First-principles data

## MoWSe4 in P-6m2
HSEsol results
theoretical largest Eg near the Fermi energy: 1.256 eV
theoretical HOMO-LUMO gap: 1.256 eV
lab value: Mo0.5W0.5Se2 (monolayer, P63/mmc): optical gap = 1.57 eV (monolayer, 300 K, photoluminescence)

## matlockite PbFCl, neutral vacancy on the Pb sublattice, periodic cell with 24 atoms
HSE06@PBE results
theoretical largest Eg near the Fermi energy: 3.534 eV
theoretical HOMO-LUMO gap: 1.146 eV
lab value: undoped PbFCl (P4/nmm): band gap = 5.2 eV (single crystal, reflection spectroscopy)

## marcasite FeS2 in Pnnm
DFT (LDA) results
theoretical largest Eg near the Fermi energy: 0.854 eV
theoretical HOMO-LUMO gap: 0.854 eV

## YNaS2 in R-3m, neutral Na interstitial, periodic cell with 28 atoms
mBJ results
theoretical largest Eg near the Fermi energy: 3.293 eV
theoretical HOMO-LUMO gap: 0.000 eV
lab value: YNaS2 (R-3m): band gap = 4.01 eV (doped, band edge in photoluminescence excitation)

## Zn3BeS4 in P3m1, substitutional Cl on the S site (site 2 of 4), sublattice concentration 1/16
mBJ results
remark: doubtful: the cell, or its vacuum, may be too small for this result
theoretical largest Eg near the Fermi energy: 2.604 eV

## dolomite-type BaB2TiO6 in R-3, Zr substituting for Ti, 1 in 4
hybrid DFT (HSE06) results
theoretical largest Eg near the Fermi energy: 4.295 eV
theoretical HOMO-LUMO gap: 4.295 eV

## Ga4AlAs5 in Imm2, neutral Ga-on-As antisite (next to 4 Ga), 30-atom cell
TPSS results
theoretical largest Eg near the Fermi energy: 0.396 eV
theoretical HOMO-LUMO gap: 0.000 eV
lab value: Al0.2Ga0.8As (alloy, F-43m): band gap = 1.76 eV (film, low temperature, -400 mV bias, photocurrent onset)

## Al2In2P3As in Cm, ε_biaxial = +0.5%, strain plane (001) in the ordered-cell basis
PBE0 results
theoretical largest Eg near the Fermi energy: 3.157 eV
theoretical HOMO-LUMO gap: 3.157 eV

## Ba2OI2 in Ibam, substitutional P on the O site, sublattice concentration 1/10
HSEsol results
remark: doubtful
theoretical largest Eg near the Fermi energy: 1.411 eV

## MgBeO2 in P3m1, neutral Be-on-Mg antisite, periodic cell with 36 atoms
HSE06@PBE results
theoretical largest Eg near the Fermi energy: 6.101 eV
theoretical HOMO-LUMO gap: 6.101 eV

## Hf2S3Se in P3m1
r²SCANh results
theoretical largest Eg near the Fermi energy: 1.483 eV
theoretical HOMO-LUMO gap: 1.483 eV

## Sn2SSe3 in P-3m1
DFT (LDA) results
theoretical largest Eg near the Fermi energy: 0.366 eV
theoretical HOMO-LUMO gap: 0.366 eV

## ZnCd2MgTe4 in I-4, substitutional Bi on the Te site, dopant: Bi, 6.25%
hybrid DFT (HSE06) results
remark: doubtful
theoretical largest Eg near the Fermi energy: 0.986 eV
total spin moment ms of the cell: 1 Bohr magnetons
maximum local spin moment: 0.425 Bohr magnetons

## GeSi5N8 in Pm
HSE06@PBE results
theoretical largest Eg near the Fermi energy: 5.612 eV
theoretical HOMO-LUMO gap: 5.612 eV

## wurtzite CdS in P63mc
PBE0@PBE results
theoretical largest Eg near the Fermi energy: 2.978 eV
theoretical HOMO-LUMO gap: 2.978 eV
lab value: band gap = 2.45 eV (wurtzite, direct)

## Al3Ga2InTe6, neutral Al-on-Ga antisite in a sheet, periodic cell with 36 atoms
HSEsol results
theoretical largest Eg near the Fermi energy: 2.365 eV
theoretical HOMO-LUMO gap: 2.365 eV

## Mo4S7Te in Pm
r²SCANh results
theoretical largest Eg near the Fermi energy: 1.179 eV
theoretical HOMO-LUMO gap: 1.179 eV

## SnSi3C4 in R3m
DFT-PBEsol results
theoretical largest Eg near the Fermi energy: 0.473 eV
theoretical HOMO-LUMO gap: 0.473 eV

## ZnMg3O4 in Pmmm
HSE06@PBE results
theoretical largest Eg near the Fermi energy: 4.915 eV
theoretical HOMO-LUMO gap: 4.915 eV

## Nb2CuLi5S8 in P-4m2, dopants far apart
hybrid DFT (HSE06) results
theoretical largest Eg near the Fermi energy: 3.146 eV
theoretical HOMO-LUMO gap: 3.146 eV

## InCuGeSe4 in I-4
DFT (LDA) results
theoretical largest Eg near the Fermi energy: 0.636 eV
theoretical HOMO-LUMO gap: 0.636 eV
lab value: InCuGeSe4 (tetragonal): band gap = 1.26 eV

## ZnLi2OSe in P4/mmm, substitutional Mn on the Li site, sublattice concentration 1/16
hybrid DFT (HSE06) results
remark: doubtful: the moment doesn't fit the electron count, so bands are partly filled on this k-mesh
theoretical largest Eg near the Fermi energy: 0.609 eV
theoretical HOMO-LUMO gap: 0.000 eV
total spin moment ms of the cell: 4.749 Bohr magnetons
maximum local spin moment: 3.972 Bohr magnetons

## TiGe3Si2N8 in Pm, C substituting for N (site 2 of 8), 1 in 24
DFT-PBE results
theoretical largest Eg near the Fermi energy: 0.928 eV
theoretical HOMO-LUMO gap: 0.621 eV

## ZnMgO2 in P3m1, substitutional Y on the Mg site (site 1 of 3), sublattice concentration 1/9
DFT-PBE results
theoretical largest Eg near the Fermi energy: 1.218 eV
theoretical HOMO-LUMO gap: 0.000 eV
lab value: ZnMgO2 (alloy, P63mc): band gap = 4.5 eV (film)